Cu4Pd (space group I4/m, No. 87), uniaxially strained by +2.25% along [001] by HSE06 hybrid DFT -> N(E) within ~0.2 eV of E_F 0.247 states/eV per atom, E_strain 1.449 meV atom⁻¹, uniaxial stress (tension positive) 1.679 GPa
cubic barium disilicide, +2.4% biaxial strain parallel to (001) by SOGGA (remark: without LO-TO splitting) -> highest phonon wavenumber at q = 0 (without LO–TO splitting) 373 cm⁻¹ [measured: BaSi2 (orthorhombic, Pnma): highest zone-centre phonon 486 cm⁻¹ (film, Raman microscopy)]
NbZrGe2Sb2 (space group P4mm, No. 99), -3% biaxial strain parallel to (001) by r2SCAN meta-GGA (remark: without LO-TO splitting) -> highest phonon wavenumber at q = 0 (without LO–TO splitting) 247 cm⁻¹
MoGeSi (space group P-62m, No. 189) by HSE06 hybrid DFT (remark: without LO-TO splitting) -> highest phonon wavenumber at q = 0 (without LO–TO splitting) 391 cm⁻¹
SrMoO4 (strontium molybdate) (space group Cmcm, No. 63) by DFT (PBEsol) -> volume per atom 16 Å³ per atom [measured: SrMoO4 (I41/a): volume 14.71 Å³/atom (diffraction)]
rock-salt SrO (space group Fm-3m) by r2SCAN meta-GGA -> volume per atom 17 Å³ per atom [measured: volume 17.18 Å³/atom (diffraction)]
Co2B (space group I4/mcm), at 8 GPa by r2SCAN meta-GGA -> softest optical mode frequency at q = 0 (negative if unstable) 168.4 cm⁻¹
MgAg2SnSSe3 (space group Cm) by BEEF-vdW -> volume per atom 28 Å³ per atom
YCsS2 (space group R-3m, No. 166) by PET-MAD-S 1.6 (machine-learned potential) -> E_f -2.2 eV atom⁻¹
1T-hafnium disulfide (space group P-3m1, No. 164) by DFT-LDA -> calculated VBM–CBM gap 0.9 eV [measured: band gap 1.96 eV (n-type)]
Cd5SrO6 (space group C2/m, No. 12) by EV93 (remark: doubtful) -> hole conductivity effective mass (directional harmonic mean) 1.008 mₑ
thortveitite-type scandium pyrogermanate, -1.5% biaxial strain parallel to (100) by DD-RSH-CAM -> calculated E_g^dir 8.118 eV